Computed values

| crystal | space group | case | functional | remark | calculated smallest direct gap [eV] | observed |
|---|---|---|---|---|---|---|
| YAuO$_2$ | P6$_3$/mmc, #194 | keeping the ScAuO$_2$ lattice | HSE | - | 2.921 | - |
| YScAlN$_3$ | P3m1, #156 | (0001)-plane biaxial strain: -3% | RPBE | - | 1.394 | - |
| GaAlO$_3$ | R3m, #160 | (0001)-plane biaxial strain: +1.5% | rev-vdW-DF2 | doubtful | 2.370 | GaAlO3 (alloy, R-3c): band gap 6.45 eV (film, XPS energy-loss onset) |
| PbTiS$_3$ | P4mm, #99 | - | r²SCAN | - | 0.894 | - |
| In2GaN3 | P-3m1 | - | LDA | - | 0.835 | - |
| Ca2PI | R-3m | - | HSE06@PBE | - | 2.772 | - |
| SiSn | P6$_3$mc, #186 | - | PBE0 | - | 1.507 | - |
| SrGaSnH | P3m1, #156 | keeping the SrGaGeH lattice | LAK | - | 1.512 | - |
| TlYTe$_2$ | R$\bar{3}$m, #166 | keeping the TlSbTe$_2$ lattice | GGA-PBEsol | doubtful: the gap is so narrow that the bands may be crossed or inverted | 0.843 | - |
| CaZn2P2 | P-3m1 | - | HSE06@PBE | - | 1.906 | - |
| zinc-blende cadmium(II) telluride | - | [111] axis strained uniaxially by -2% | GW (G₀W₀@PBE) | - | 1.317 | unstrained CdTe (F-43m): band gap 1.45 eV (298 K) |
| zinc-blende CdS | F-43m | -2.4% biaxial strain in the (001) plane | GW (G₀W₀@PBE) | - | 1.889 | unstrained CdS (sphalerite, F-43m): band gap 2.42 eV (298 K) |
| cubic dirubidium selenide | - | (001)-plane biaxial strain: -0.75% | HSE06@PBE | - | 2.981 | - |
| wurtzite ZnS | P63mc | -3% uniaxial strain along [0001], other dimensions held | GGA-PBE | - | 2.229 | unstrained ZnS (2H, P63mc): band gap 3.91 eV (2 K, gap at Gamma) |
| c-boron monoarsenide | - | (001)-plane biaxial strain: -1.2% | LDA | - | 3.178 | unstrained BAs (F-43m): smallest direct gap 4.12 eV (298 K, ellipsometry) |
| aluminum trichloride | R$\bar{3}$c, #167 | - | TASK | - | 5.454 | - |
| rock-salt magnesium selenide | - | P = 3 GPa | GW (G₀W₀@LDA) | - | 3.919 | MgSe (zinc blende, F-43m) at ambient pressure: band gap 4.05 eV (300 K) |
| rock-salt LiBr | Fm-3m | at 10 GPa | HSE | - | 7.306 | LiBr (Fm-3m) at ambient pressure: optical gap 7.2 eV (lowest absorption peak) |
| wurtzite beryllium monoxide | P6$_3$mc, #186 | - | GW (G₀W₀@PBEsol) | - | 10.37 | band gap 10.6 eV (wurtzite) |
| HT-lithium cobaltate | - | - | GLLB-SC | - | 2.614 | - |
| O3-NaRhO$_2$ | - | (0001)-plane biaxial strain: +3% | GW (G₀W₀@PBE) | - | 2.586 | unstrained NaRhO2 (R-3m): band gap 1.8 eV (298 K, UV-vis diffuse reflectance) |
| KYS2 | R-3m | -0.75% biaxial strain in the (0001) plane | GGA-PBE | - | 2.911 | - |
| zinc-blende boron monophosphide | - | [001] axis strained by +2.4%, remaining dimensions unchanged | PBE0@PBE | - | 4.817 | BP (F-43m): smallest direct gap 4.25 eV (film, photo- and electroreflectance) |
| rock-salt SrTe | Fm-3m | - | HSE06@PBE | - | 3.236 | smallest direct gap 3.6 eV (optical spectroscopy) |
| Ga$_3$P$_2$As | P3m1, #156 | - | HSE | - | 2.170 | - |
| BeZnS2 | P-4m2 | -3.6% uniaxial strain along [001], other dimensions held | GGA-PBEsol | - | 2.929 | - |
| AlB$_3$N$_4$ | P$\bar{4}$3m, #215 | - | HSE06@PBE | - | 4.998 | - |
| ZrSiC2 | R3m | +1.5% uniaxial strain along [0001] | PBEsol+SOC | - | 0.894 | - |
| zinc-blende indium monophosphide | F$\bar{4}$3m, #216 | P = 6 GPa | GGA-PBEsol | - | 0.951 | InP (cubic (-43m), F-43m) at ambient pressure: band gap 1.35 eV |
| ZrPtGe | F$\bar{4}$3m, #216 | - | GGA-PBEsol | - | 1.872 | - |
| GaAlN$_2$ | P3m1, #156 | - | HSE06@PBE | - | 4.198 | - |
| LaNbSe$_4$ | C2/c, #15 | - | HSEsol | - | 0.705 | - |